Ga1 Si1 Sr1(112̄0) surface (P6̄m2, #187), d_slab = 22.9 Å / HSE06 (remark: doubtful: it includes the strain energy of another functional's geometry) / surface formation energy 0.79 J/m2
S3 Sc2(010) surface (Fddd, #70), d_slab = 10.3 Å / vdW-DF3-opt1 / computed lowest direct band-gap energy E_dir 1.176 eV; vs lab value: bulk S3 Sc2 (Fddd): band gap = 2.8 eV
K1 Na1 O1 (Cmmm, #65) / optB88-vdW / average volume per atom 21.0 Å³ per atom
K1 Li2 Lu1 Sb2 (P3̄m1, #164) / r²SCAN+rVV10+SOC / average electron effective mass 0.57 mₑ
Mn1 Nb1 Ru1 Ti1 (F4̄3m, #216) / PET-OMat-S (machine-learned potential) (remark: without LO-TO splitting) / highest phonon wavenumber at q = 0 (without LO–TO splitting) 254 cm⁻¹
ordered In₀.₂Al₀.₈P₀.₄As₀.₆ (Imm2, #44) / MACE-MPA-0+D3(BJ) (machine-learned potential) (remark: without LO-TO splitting) / highest phonon wavenumber at q = 0 (without LO–TO splitting) 418 cm⁻¹
ordered Cd₀.₅Hg₀.₅S₀.₂₅Te₀.₇₅ (Pmm2, #25), neutral cadmium-site vacancy (next to 2 S and 2 Te), 32 atoms per supercell / HSE06 / computed largest spacing between adjacent energy levels near the Fermi level 0.705 eV / computed gap between the highest occupied and lowest unoccupied levels 0.000 eV
C14 Laves phase UNi₂ / PBEsol / formation energy -0.22 eV per atom; vs lab value: formation enthalpy = -113.7 kJ/mol (295 K, solution calorimetry in liquid aluminium)
Pb2GeO4 (Pmc21) / PBEsol (remark: doubtful: two programs disagree under PBEsol) / computed bandgap energy 0.43 eV
Br1 Cs2 N3 (P4/mbm, #127) / r2SCAN (remark: doubtful) / hole effective mass (harmonic mean over directions) 3.309 mₑ
ordered ZrSnS₃.₅Se₀.₅ (Pm, #6), sheet, layer number N = 1 / r²SCAN+rVV10 / formation energy -1.08 eV per atom
Br2 Se2 Zr1 (P1̄, #2), sheet, layer number N = 1 / HSEsol / electron affinity 4.22 eV
C6 Hf3 Nb1 Ta2 (P3̄m1, #164), neutral tantalum-on-hafnium antisite defect (site 2 of 2), 36 atoms per supercell / r2SCAN / electronic DOS in a window of about ±0.4 eV centered on the Fermi energy 0.266 states/eV per atom
Ag3CdBi8S15 (P1), close pair / r2SCAN / minimum distance between the two cadmium atoms 3.949 angstrom
Hf1 In1 Pt1 Rh1(100) surface (I4̄m2, #119), d_slab = 8.4 Å / HSEsol+SOC / electronic DOS in a window of about ±0.2 eV centered on the Fermi energy 0.479 states/eV per atom
Au1 Ru1 Ta1 (I4mm, #107) / PBEsol / formation energy -0.19 eV per atom